DFT results

Crystal	Symmetry	System	lab value	Functional	Remark	Result
vanadium platinum silicide VPtSi	F-43m	in the unit cell of VCoSi	-	WC	-	net spin moment 0.21 μB per atom
rutile GeO2	P4_2/mnm	-	volume 9.21 Å³/atom (diffraction)	rigid-ion Morse (force field)	-	cell volume per atom 9.4 Å3/atom
ReSTe	R3m	-	-	DFT-PBEsol	doubtful: it includes the strain energy of another functional's geometry	heat of formation -0.06 eV/atom
kochkarite (PbBi4Te7)	P-3m1	uniaxial [11-20] strain of +0.8%	unstrained PbBi4Te7 (P-3m1): band gap 0.2 eV	PBE+D3(BJ)	-	calculated lowest direct band-gap energy E_dir 0.321 eV
titanium niobium oxide Ti3NbO8	P2/m	+3% (100) biaxial strain	-	DFT-PBE	-	longest center-to-vertex distance in the O coordination polyhedron 2.125 Å; strain along the (100) plane normal -3.489 %
Pb3 S1 Se2	C2/m	-	-	DFT (r2SCAN)	-	cell volume per atom 28.5 Å3/atom
Al3PAsSb	P3m1	-	-	DFT-PBEsol	-	electron effective mass 0.33 m₀
magnesium zinc oxide MgZnO2	R-3m	-	-	PET-OMat-S (machine-learned potential)	-	K0 153 GPa
hexagonal-diamond Ge	P6_3/mmc	uniaxial [11-20] strain of +2%	unstrained Ge (4-layer polytype, P63/mmc): highest zone-centre phonon 299 cm⁻¹ (powder, Raman)	DFT-PBE	without LO-TO splitting	highest optical phonon frequency at Γ 273 cm^-1
tantalum tungsten chromium carbide TaWCrC	P-3m1	-	-	PET-OMat-S (machine-learned potential)	-	elastic constant C44 41.06 GPa; Poisson's ratio (Hill) 0.341; longitudinal sound velocity vl (polycrystalline) 4.662 km s⁻¹; transverse sound velocity vt of the polycrystalline aggregate 2.291 km s⁻¹; ΘD (elastic) 322.1 K
C15 YFe2	-	-4.5% (111) biaxial strain	unstrained YFe2 (Fd-3m): a = 7.372 Å	DFT-PBE	-	unit cell dimension a 7.152 Å; density 7.319 g/cm^3; mean NN distance 2.626 Å; d_min(Y–first shell) 2.893 Å; longest center-to-vertex distance in the Y coordination polyhedron 3.207 Å; strain along the (111) plane normal 3.732 %
tantalum molybdenum carbide TaMo3C4	Pm-3m	in the unit cell of TaV3C4	-	MACE-MPA-0 (machine-learned potential)	-	K0 506 GPa
molybdenum sulfide MoS2	-	atomically thin sheet, ΔL/L0 = +1.5% along the in-plane direction orthogonal to a shortest lattice vector, other dimensions clamped	-	DFT-PBE	-	wavenumber of the lowest-lying optical phonon at the Brillouin zone centre (negative if imaginary) 272.9 cm^-1
tin selenide SnSe	-	atomically thin sheet, isotropic in-plane strain of +1.5%	-	hybrid DFT (HSE06)	-	calculated lowest direct band-gap energy E_dir 1.292 eV
hafnium tantalum silicide HfTaSi	Amm2	uniaxial [010] strain of -1.5%	-	CHGNet 0.3.0 (machine-learned potential)	-	strain energy per atom 0.807 meV atom⁻¹; uniaxial tensile stress (negative in compression) -0.949 GPa
hafnium zirconium nitride Hf5ZrN6	C2/m	-2% (001) biaxial strain	-	DFT-PBEsol	-	unit cell dimension a 5.403 Å; length of lattice vector b 9.363 Å; cell length c 5.585 Å; density 13.26 g/cm^3; mean NN distance 2.214 Å; d_min(Zr–first shell) 2.266 Å
Ge3 S1 Se1 Te1	Cm	uniaxial [001] strain of +1.6%	-	DFT-PBE	-	cell volume per atom 25.2 Å3/atom
M'-YTaO4	-	-	volume 12.25 Å³/atom (diffraction)	PET-OMAD-S (machine-learned potential)	-	cell volume per atom 12.1 Å3/atom
intermetallic MnFePtCo	P4mm	-	-	DFT-PBEsol	-	density of states within about 0.2 eV of the Fermi energy 0.725 states/eV per atom; ⟨vF⟩ 3.028 10⁵ m/s; spin polarization near the Fermi level -53.73 %; maximum local spin moment 3.449 Bohr magnetons
PdNi3Si4	Pm	-	-	DFT (r2SCAN)	-	heat of formation -0.46 eV/atom
Ge1 Si2	C2/m	+1.5% (001) biaxial strain	-	DFT-PBEsol	-	longest center-to-vertex distance in the Ge coordination polyhedron 2.485 Å; strain along the (001) plane normal -0.946 %
zirconium tantalum silicide ZrTa3Si2	Pmc2_1	+1.5% (001) biaxial strain	-	DFT-PBE	-	longest center-to-vertex distance in the Zr coordination polyhedron 3.433 Å; strain along the (001) plane normal -1.159 %
hafnium cobalt phosphide HfCo3P2	P6/mmm	-	-	DFT-PBEsol	-	cell volume per atom 12.0 Å3/atom
Al2PAs	R3m	-	-	DFT (r2SCAN)	-	calculated band gap Eg 1.68 eV